First-principles data

Crystal & Symmetry & Case & Method & Result & experiment \\
\hline
TlSe-type TlInTe$_{2}$ & - & +4.5% shear strain between [100] and [001] & PBEsol & average electron effective mass 0.17 mₑ & - \\
MgS2 & C2/m & - & PBE & bulk modulus B 55 GPa & - \\
HfSi$_{3}$O$_{8}$ & C2, monoclinic & +1.6% uniaxial strain along [001], other dimensions held & PBE & average electron effective mass 0.63 mₑ & - \\
chromium iron ruthenium nitride Cr$_{2}$FeRuN & P4/mmm, tetragonal & - & PBEsol & mean density of states in a window of roughly ±0.2 eV centred on E$_{F}$ 1.191 states/eV per atom; Hill-averaged shear modulus G$_{H}$ 181.3 GPa; Hill-averaged Young's modulus 456.8 GPa; C11 617.1 GPa; C12 163.5 GPa; C13 167.6 GPa & - \\
Rb2MnSe2 & Ibam & - & PET-OMat-S (machine-learned potential) & cell volume per atom 34.2 Å^3/atom & volume = 33.13 Å³/atom (diffraction) \\
Ag2IBr & Amm2 & - & HSE06@PBE & computed band gap 1.28 eV & - \\
tetragonal MoO$_{2}$ & - & at 5 GPa & optB86b-vdW & mean density of states in a window of roughly ±0.2 eV centred on E$_{F}$ 0.468 states/eV per atom; spin polarization around the Fermi energy 32.38 %; largest atomic spin magnetic moment 1.711 μ_B & - \\
Mg$_{2}$SSe & P3m1, trigonal & - & PBE & bulk modulus B 50 GPa & - \\